{"compound": "V₂Pt₂S₃Se₅", "space_group": "P1, no. 1", "system": "point defect Sb_V (next to 3 S and 3 Se), 1 in 4", "method": "DFT-r2SCAN", "calculated HOMO-LUMO gap [eV]": 0.193}
{"compound": "La₂OSe₂", "space_group": "Cmcm, no. 63", "method": "DFT-r2SCAN", "atomic volume [Å³/atom]": 25}
{"compound": "IrNiSi", "space_group": "F-43m", "method": "DFT-PBEsol", "elastic stiffness coefficient c44 [GPa]": 68.88, "Poisson's ratio ν_H in the Hill approximation": 0.342, "polycrystalline longitudinal sound velocity [km/s]": 5.442, "transverse elastic wave velocity in the polycrystal [km/s]": 2.668, "elastic Debye temperature θ_D [K]": 376.1}
{"compound": "BaIr₂Sn₂", "space_group": "Fddd, no. 70", "system": "(010) face, 5.8 Å film", "method": "DFT-HSE06", "remark": "doubtful: it includes the strain energy of another functional's geometry", "surface energy γ [J m-2]": 1.0}
{"compound": "Ga₄AlN₂As₃", "space_group": "R3m, no. 160", "system": "(112̄0) face, 7.3 Å film", "method": "DFT (LDA)", "remark": "doubtful: it includes the strain energy of another functional's geometry", "surface energy γ [J m-2]": 0.3}
{"compound": "MgZn₂O₃", "space_group": "Pmn2₁, no. 31", "system": "(010) face, 9.6 Å film", "method": "DFT-HSE06", "conduction band minimum below the vacuum level [eV]": 3.0}
{"compound": "Ga₅P₃As₂", "space_group": "C2, no. 5", "system": "(100) face, 8.7 Å film", "method": "HSE06@PBE", "calculated band gap E_g [eV]": 1.5, "experimental value": "bulk GaAs0.4P0.6 (alloy, F-43m): band gap 2.1 eV (300 K)"}
{"compound": "BaSrLaO3", "space_group": "C2/c", "method": "MACE-MPA-0 (machine-learned potential)", "atomic volume [Å³/atom]": 19}
{"compound": "C15 TiCo₂", "method": "DFT-PBEsol", "D(E) averaged from about 0.4 eV below to about 0.4 eV above E_F [states/eV per atom]": 1.390}
{"compound": "TiP₂S₆", "space_group": "R3, no. 146", "system": "2D form, 1 layer", "method": "PBEsol+DMFT", "largest persistent d-electron local moment in the paramagnet [μ_B]": 0.000, "largest instantaneous d-electron local moment [μ_B]": 1.437}
{"compound": "MnIrPtGa", "space_group": "I4̄m2, no. 119", "system": "neutral point defect V_Ga, 32-atom cell, from the pure elements", "method": "DFT-PBEsol", "ΔE_f [eV]": 2.5}
{"compound": "Ti₃Si₅C₈", "space_group": "P3m1, no. 156", "method": "MACE-MPA-0 (machine-learned potential)", "arithmetic mean of the Voigt and Reuss shear moduli [GPa]": 84.46, "modulus of elasticity (Hill average) [GPa]": 218.8, "elastic stiffness coefficient c11 [GPa]": 325.6, "elastic stiffness coefficient c12 [GPa]": 144.2, "elastic stiffness coefficient c13 [GPa]": 103.8, "elastic stiffness coefficient c33 [GPa]": 263.4}
{"compound": "HfV3Al2C2", "space_group": "P3m1", "system": "neutral V vacancy (site 3 of 3), 32-atom cell, from the pure elements", "method": "PET-OMAD-S (machine-learned potential)", "ΔE_f [eV]": 3.9}
{"compound": "HgTe", "space_group": "P3₂21, no. 154", "method": "r²SCAN+rVV10", "calculated largest spacing between adjacent energy levels near the Fermi level [eV]": 0.744, "calculated HOMO-LUMO gap [eV]": 0.744, "experimental value": "HgTe (phase not stated): band gap 0.0 eV (zero-gap material)"}
{"compound": "CaS₂C₂O₆F₆", "space_group": "R3̄, no. 148", "method": "HSE06+D3", "calculated band gap E_g [eV]": 8.5}
{"compound": "Zr₃In₂Ga", "space_group": "P4/mmm, no. 123", "method": "DFT-r2SCAN", "a-axis length [Å]": 3.113, "lattice parameter c [Å]": 12.91, "mass density [g/cm³]": 7.607, "mean nearest-neighbour distance [Å]": 3.020, "mean nearest-neighbour (NN) distance of gallium for a coordination number of 12 [Å]": 2.989}
{"compound": "SrMg₉Y₂", "space_group": "C2/m, no. 12", "system": "point defect Pb_Mg (site 2 of 3), 1 in 27", "method": "optPBE-vdW", "D(E) averaged from about 0.4 eV below to about 0.4 eV above E_F [states/eV per atom]": 0.797}
{"compound": "SrPd3Au2", "space_group": "P6/mmm", "system": "neutral Sr vacancy, 36-atom cell", "method": "DFT-r2SCAN", "mean radial displacement of the defect's first coordination shell (positive outward) [Å]": -0.045, "largest displacement magnitude among host-lattice atoms [Å]": 0.227}
{"compound": "Tl₂Cu₂ZrS₄", "space_group": "C2/m, no. 12", "system": "(010) face, 5.6 Å film", "method": "DFT-r2SCAN", "conduction band minimum below the vacuum level [eV]": 3.5}
{"compound": "NiRe2O8", "space_group": "P-3m1", "system": "neutral Ni-on-Re antisite, 33-atom cell", "method": "LDA+U", "total spin magnetic moment of the cell [μ_B]": 7, "largest on-site spin moment [μ_B]": 1.715}
{"compound": "D022 VAl₃", "space_group": "I4/mmm, no. 139", "method": "rMS-RPBEl", "D(E) averaged from about 0.4 eV below to about 0.4 eV above E_F [states/eV per atom]": 0.261}
{"compound": "Zn₄SSe₃", "space_group": "P3m1, no. 156", "system": "(112̄0) face, 3.9 Å film", "method": "DFT-HSE06", "conduction band minimum below the vacuum level [eV]": 2.9}
{"compound": "hollandite-type MnO₂", "system": "(110) face, 6.9 Å film", "method": "HISS", "remark": "not the ground state", "largest on-site spin moment [μ_B]": 2.774}
{"compound": "VPd2Cu", "space_group": "P4/mmm", "system": "(110) surface, 9.6 Å film", "method": "DFT-PBEsol", "surface energy γ [J m-2]": 2.1}